Calculated properties

## C2H6Zn (P21/c), at 0.5 GPa
DSH results
calculated band gap: 7.2 eV

## K3BrI2 (P-3m1)
HSE12 results
calculated band gap: 5.1 eV

## RuNi (R-3m)
HSE results
calculated band gap: 0.0 eV

## Sn4S3Se (C2/m)
HLE17 results
remark: doubtful: the gap is so narrow that the bands may be crossed or inverted
calculated band gap: 0.1 eV
expt.: SnS0.75Se0.25 (alloy, orthorhombic, Pnma): smallest direct gap 1.2 eV (film, UV-Vis transmission)

## rutile SnO2 (P42/mnm), +3.6% uniaxial strain along [001]
r²SCANh results
calculated band gap: 2.4 eV
expt.: SnO2 (P42/mnm): band gap 3.6 eV (n-type)

## MgLaPdSi2 (I-4m2)
r²SCAN+rVV10 results
calculated band gap: 0.0 eV

## RbZnSb (P-6m2)
QSGW results
calculated band gap: 1.5 eV

## In3AlN4 (P-43m), +1% biaxial strain in the (001) plane
PBE0 results
calculated band gap: 2.1 eV